Calculated properties

## Au₆Sn₅ (C2/c, monoclinic)
PET-OMat-S (machine-learned potential) results
atomic volume: 23.4 Å³/atom

## Ni3In (P63/mmc), at 12 GPa
r2SCAN results
dilatation ΔV/V: -5.925 %

## CoGe₃La (I4mm, tetragonal)
SevenNet-l3i5 (machine-learned potential) results
atomic volume: 18.9 Å³/atom
expt.: volume = 18.67 Å³/atom (diffraction)

## fcc Ir
GFN1-xTB (tight binding) results
polycrystalline shear modulus in the Voigt-Reuss-Hill approximation: 108.5 GPa
Young's modulus (Voigt–Reuss–Hill average): 277.7 GPa
C11: 348.3 GPa
C12: 141.7 GPa
C44: 112.0 GPa
ν_VRH: 0.280
expt.: shear modulus = 210 GPa (fcc, 293 K), Young's modulus = 517 GPa (fcc, 293 K, static), C11 = 599.47 GPa (single crystal, 298 K), C12 = 249 GPa (fcc), C44 = 270 GPa (0 K), Poisson's ratio = 0.26 (fcc, 298 K, annealed)

## AlGaO₂Sc₆ (Fmmm, orthorhombic), -0.5% uniaxial deformation along [010]
MACE-MPA-0 (machine-learned potential) results
atomic volume: 17.1 Å³/atom

## Br₆Li₂Zr (P3̄1m, trigonal)
TASK results
remark: doubtful
electron effective mass: 3.73 m₀

## C₂In₄SSe (I4̄, tetragonal)
r2SCAN results
electron effective mass: 0.08 m₀

## ScInPo2 (P-3m1)
PET-MAD-S 1.6 (machine-learned potential) results
remark: without LO-TO splitting
highest Γ-point phonon frequency: 208 cm^-1

## HfO₆PbSr₂ (R3, rhombohedral)
PBEsol results
remark: doubtful
orientationally averaged effective hole mass (harmonic average): 1.309 m₀

## IrCo2AgAl4 (C2/m), C2/m order
PBEsol results
DOS within ~0.4 eV of E_F: 0.460 states/eV per atom
total energy with respect to the R3̄m-ordered phase: -5.563 meV atom⁻¹

## PtS₂Se₂Ta (Cm, monoclinic)
r²SCAN+D3(BJ) results
DOS within ~0.2 eV of E_F: 0.560 states/eV per atom

## AlFe₂GaHf₂Ir₂ (P4̄m2, tetragonal)
PET-OMat-S (machine-learned potential) results
E_f: -0.65 eV per atom

## AgMn₃Ti₈ (P4/mmm, tetragonal)
PBEsol results
DOS within ~0.4 eV of E_F: 1.221 states/eV per atom
polycrystalline shear modulus in the Voigt-Reuss-Hill approximation: 21.65 GPa
Young's modulus (Voigt–Reuss–Hill average): 61.86 GPa
C11: 274.6 GPa
C12: 77.43 GPa
C13: 100.9 GPa

## Ag₇Al (Fmmm, orthorhombic)
HSE06 results
atomic volume: 17.3 Å³/atom

## Cs₂F₆LiN (Fm3̄m, cubic), at a pressure of 9 GPa
EV93 results
electron effective mass: 1.93 m₀

## Ca2HgO3 (Immm)
r²SCAN+D3(BJ) results
remark: without LO-TO splitting
highest Γ-point phonon frequency: 403 cm^-1